DFT results

According to r2SCAN+U, monoclinic Ca4Ni3CoSi8O24 in P2, No. 3 has a V/N of 11 Å³ per atom.
At the r2SCAN+rVV10 level, tetragonal PdPtBi4 in P4/mmm, No. 123 shows a V/N of 26 Å³ per atom.
At the DFT-r2SCAN level, orthorhombic CaNiPt3B in Cmmm, No. 65 shows a V/N of 15 Å³ per atom.
According to DFT-r2SCAN, tetragonal CrPt6Al in P4/mmm, No. 123 has a V/N of 15 Å³ per atom.
According to r2SCAN+U, cubic Cs2KPuBr6 in Fm-3m, No. 225 has a V/N of 43 Å³ per atom.
According to DFT-r2SCAN, full-Heusler Mn2VSi has a V/N of 11 Å³ per atom.
At the DFT-r2SCAN level, cubic Li2AuGa in F-43m, No. 216 shows a V/N of 15 Å³ per atom. Experiment gives it a volume of 14.81 Å³/atom (diffraction).
At the DFT-r2SCAN level, Ca2LaCu9 in R-3m shows a V/N of 16 Å³ per atom.